{"formula": "monoclinic HfCu₂Rb₂Te₄(010) surface", "sg": "No. 12", "case": "8.3 Å film", "xc": "HSE06 hybrid DFT", "computed smallest direct gap [eV]": 1.838}
{"formula": "4H-tin(IV) sulfide", "xc": "HSE06+D3(BJ)", "computed widest gap near the Fermi level [eV]": 2.019, "computed gap between filled and empty levels [eV]": 2.019, "measured": "band gap 2.22 eV (4-layer polytype, optical absorption)"}
{"formula": "triclinic NbBiMnO₅", "sg": "No. 1", "case": "Sn atom occupying a Bi lattice site, 1 in 4", "xc": "HSE06 hybrid DFT", "computed widest gap near the Fermi level [eV]": 2.585, "computed gap between filled and empty levels [eV]": 2.585, "net spin moment of the cell [μB]": 1, "largest spin moment on one atom [μB]": 4.372}
{"formula": "hexagonal SnFe₃", "xc": "PBEsol+DMFT", "largest lasting moment of a d shell in the paramagnet [μB]": 1.881, "largest instantaneous moment of a d shell [μB]": 2.379}
{"formula": "rhombohedral SnPd₅", "sg": "No. 155", "xc": "r2SCAN meta-GGA", "bulk modulus [GPa]": 173}
{"formula": "Sr2Cu", "sg": "C2/m", "case": "(010) surface, 4.3 Å film", "xc": "r2SCAN meta-GGA", "computed band gap [eV]": 0.00}
{"formula": "trigonal TiWSi₂C₄", "sg": "No. 156", "case": "Sn atom occupying a Si lattice site (site 2 of 2), 25% Sn", "xc": "LAK", "density of states within about 0.4 eV of the Fermi level [states/eV per atom]": 0.277}
{"formula": "K2NiF4-type C2S", "case": "Lu atom occupying a Ca lattice site, 1 in 10", "xc": "HSE06 hybrid DFT", "computed widest gap near the Fermi level [eV]": 5.655, "computed gap between filled and empty levels [eV]": 0.000}
{"formula": "monoclinic Zn₂Ca₃Ge₄(010) surface", "sg": "No. 12", "case": "4.2 Å film", "xc": "optB88-vdW", "work function [eV]": 3.43}
{"formula": "rhombohedral B₅P₃AsSb", "sg": "No. 160", "case": "S atom occupying a P lattice site (site 3 of 3), 1 in 12", "xc": "HSE06 hybrid DFT", "computed gap between filled and empty levels [eV]": 0.000}
{"formula": "monoclinic InAg₂Se₂S", "sg": "No. 9", "case": "Ga atom occupying an In lattice site, 1 in 6", "xc": "N12", "remark": "doubtful: it includes the strain energy of another functional's geometry", "substitution energy [eV]": -0.33}
{"formula": "trigonal IrLaSbO₆", "sg": "No. 149", "case": "neutral F interstitial, 27-atom cell, from the pure elements", "xc": "HSE06 hybrid DFT", "remark": "doubtful: it includes the strain energy of another functional's geometry", "formation energy [eV]": -0.79}